Simulation summary

Within r2SCAN+U, KVMoF6 in Cm is found to have a formation enthalpy of -2.94 eV/atom.
In₂Rh₂CaLi in P2₁/m, No. 11 was studied in r²SCAN, where its formation enthalpy equals -0.44 eV/atom.
Ta₂Sr₂O₇ in Cmcm, No. 63 was studied in r²SCAN, where its formation enthalpy equals -3.33 eV/atom.
Within r²SCAN, GaFeMn₂N in C2/m, No. 12 is found to have a formation enthalpy of -0.33 eV/atom.
Within r²SCAN, YLiCs₂Sb₂ in Ibam, No. 72 is found to have a formation enthalpy of -0.90 eV/atom.
Within GGA-PBE, AlIr₂Ta₃Li₂ in I4̄2d, No. 122 is found to have a formation enthalpy of -0.32 eV/atom.
Within GGA-PBE, TaIrSb in Pnma is found to have a formation enthalpy of 0.01 eV/atom.
Within GGA-PBEsol, CeAsS in P4/nmm, No. 129 is found to have a formation enthalpy of -1.59 eV/atom.
Within r²SCAN, TaFePb₂O₆ in R3, No. 146 is found to have a formation enthalpy of -2.02 eV/atom.
Li₄GeS₄ in P4₂/nmc, No. 137 was studied in r²SCAN, where its formation enthalpy equals -1.21 eV/atom.
Within GGA-PBE, NiSc₁₂Si₇ in Imm2, No. 44 (ISPIN = 1) is found to have a formation enthalpy of -0.70 eV/atom.
PbCa₃Se₄ in Pm3̄m, No. 221 was studied in r2SCAN+rVV10, where its formation enthalpy equals -1.91 eV/atom.
Within r2SCAN+U, FeRb₂O₃ in C2/m, No. 12 is found to have a formation enthalpy of -1.54 eV/atom.
FeKP in P4/nmm, No. 129 was studied in r²SCAN, where its formation enthalpy equals -0.45 eV/atom.
OsScMg₂O₆ in C2/m, No. 12 was studied in r²SCAN, where its formation enthalpy equals -2.45 eV/atom.
Within r²SCAN, CuTbGe in P6̄m2, No. 187 is found to have a formation enthalpy of -0.73 eV/atom.
Within GGA-PBE, Al₂ZnNi₃ in P3̄m1, No. 164 is found to have a formation enthalpy of -0.52 eV/atom.
HfSiS₃ in P2₁/m, No. 11 was studied in r2SCAN+rVV10, where its formation enthalpy equals -1.19 eV/atom.
Within r²SCAN, NiLa₂H₆ in P3m1, No. 156 is found to have a formation enthalpy of -0.57 eV/atom.
VI₃ in R3̄, No. 148 was studied in r²SCAN, where its formation enthalpy equals -0.71 eV/atom. Experiment gives it a formation enthalpy of -67 kcal/mol (BiI3 type, 298 K).
Within r²SCAN, KCsTe in Pbca, No. 61 is found to have a formation enthalpy of -1.24 eV/atom.
Al₃NiMgLu in Cmcm, No. 63 was studied in GGA-PBE, where its formation enthalpy equals -0.46 eV/atom.
Within r²SCAN, SrHf3C2N2 in R-3m is found to have a formation enthalpy of -1.32 eV/atom.
Ra4CrSe5 in P4/nmm was studied in r2SCAN+rVV10, where its formation enthalpy equals -1.94 eV/atom.
Within GGA-PBE, La4Sb3 in I-43d is found to have a formation enthalpy of -1.14 eV/atom. When it is measured, the formation enthalpy is -832.1 kJ/mol (300 K, direct-reaction isoperibol calorimetry).
Rb3P in P63/m was studied in r²SCAN, where its formation enthalpy equals -0.27 eV/atom.
Within r²SCAN, WLiKO₄ in P6₃, No. 173 is found to have a formation enthalpy of -2.39 eV/atom.
Within r²SCAN, L12 Ag₃Mg in Pm3̄m, No. 221 is found to have a formation enthalpy of -0.12 eV/atom.
Mn₂SrF₆ in C2/m, No. 12 was studied in r2SCAN+U, where its formation enthalpy equals -3.35 eV/atom.
Within r²SCAN, V₂TlK₃O₈ in P3̄m1, No. 164 is found to have a formation enthalpy of -2.20 eV/atom.
Within r2SCAN+D4, As₂Te₂Se in Cm, No. 8 is found to have a formation enthalpy of 0.01 eV/atom.
Within r²SCAN, NpGeSi in Cc is found to have a formation enthalpy of -0.47 eV/atom.